According to r2SCAN, Ta<sub>2</sub>WN<sub>3</sub> (space group P3) (biaxially strained by -4.5% in the (0001) plane, cell otherwise fixed) has a mean nearest-neighbor separation of 2.006 angstrom, a min. N–1NN distance of 1.945 angstrom and a first-shell N bond distance (max.) of 2.116 angstrom. At the PET-OMat-S (machine-learned potential) level, Pb4SrTe5 (space group R-3m) (+0.8% biaxial strain in the (0001) plane) shows a V/N of 36 Å^3/atom. At the SG4 level, As (space group R-3m) shows a CBM effective mass of 0.41 mₑ. According to r2SCAN, Gd2MoO2 (space group I4/mmm) (+2% uniaxial strain along [001], other dimensions held) has a mean density of states in a window of roughly ±0.2 eV centred on E<sub>F</sub> of 0.135 states/eV per atom, a spin polarisation in the vicinity of the Fermi level of -46.52 % and a largest on-site spin moment of 6.782 Bohr magnetons. According to r2SCAN, CdLa<sub>2</sub>MnO<sub>6</sub> (space group R-3) has an elastic stiffness constant C<sub>44</sub> of 32.11 GPa, a largest on-site spin moment of 2.647 Bohr magnetons, a Poisson's ratio (Hill) of 0.372, a longitudinal acoustic velocity (polycrystalline average) of 5.457 km s⁻¹, an aggregate shear-wave velocity V<sub>S</sub> of 2.460 km s⁻¹ and a Θ<sub>D</sub> (elastic) of 352.2 K. According to PET-OMat-S (machine-learned potential), Np<sub>2</sub>Rh<sub>2</sub>Al (space group P4/mbm) has a B<sub>0</sub> of 116 GPa. At the r2SCAN level, Cr<sub>5</sub>Cu (space group P4/mmm) shows a crystal density of 7.822 g/cm³, a mean nearest-neighbor separation of 2.434 angstrom, a cell parameter a of 2.855 angstrom, a cell length c of 8.428 angstrom and an avg. NN distance at the Cr site (14 neighbors) of 2.618 angstrom. According to vdW-DF3-opt2, SrPbGe2O6 (space group Fm-3m) (-1.5% uniaxial strain along [111]) has an E<sub>strain</sub> of 2.861 meV/atom and an axial stress under uniaxial loading (tensile positive) of -5.233 GPa. At the r2SCAN level, PuOs2 (space group P63/mmc) (remark: doubtful) shows a V/N of 18 Å^3/atom. When PuOs2 (Fd-3m) is measured, the volume is 17.79 Å³/atom (diffraction). At the HSE06 level, HgZn<sub>5</sub>STe<sub>3</sub>Se<sub>2</sub> (space group Pm) shows a crystal density of 5.779 g/cm³, a mean nearest-neighbor separation of 2.516 angstrom, a cell parameter a of 7.290 angstrom, a unit-cell edge length b of 4.202 angstrom, a cell length c of 10.32 angstrom and a β (conventional cell) of 90.29 °. According to PET-MAD-S 1.6 (machine-learned potential), LaSO (space group Cmce) (+2.4% shear strain between [100] and [001]) has an E<sub>strain</sub> of 0.974 meV/atom and a shearing stress of 0.652 GPa. According to r2SCAN, MnAu<sub>3</sub>Cu (space group C2/c) has a net magnetization of 0.9 Bohr magnetons per atom. At the PET-OMAD-S+D3(BJ) (machine-learned potential) level, CClP (space group I4mm) (under 1.5 GPa pressure) shows a V/N of 25 Å^3/atom. At the HSE06 level, ordered In<sub>0.6</sub>Al<sub>0.4</sub>P<sub>0.6</sub>As<sub>0.4</sub> (space group R3m) ((0001)-plane biaxial strain: -2.4%) shows a cell parameter a of 4.011 angstrom, a cell length c of 51.05 angstrom, a crystal density of 4.490 g/cm³, a mean nearest-neighbor separation of 2.461 angstrom, a min. As–1NN distance of 2.457 angstrom and a first-shell As bond distance (max.) of 2.615 angstrom. According to SevenNet-0 (machine-learned potential), ScAu<sub>2</sub>Ga<sub>7</sub> (space group I4/mmm) has a VRH shear modulus G of 10.12 GPa, a Hill-averaged Young's modulus of 28.92 GPa, an elastic stiffness constant C<sub>11</sub> of 84.96 GPa, an elastic stiffness constant C<sub>12</sub> of 51.70 GPa, an elastic stiffness constant C<sub>13</sub> of 65.35 GPa and an elastic stiffness constant C<sub>33</sub> of 80.75 GPa. According to LDA, RhNi7 (space group Fm-3m) (-1.6% biaxial strain in the (001) plane) has a V/N of 10 Å^3/atom.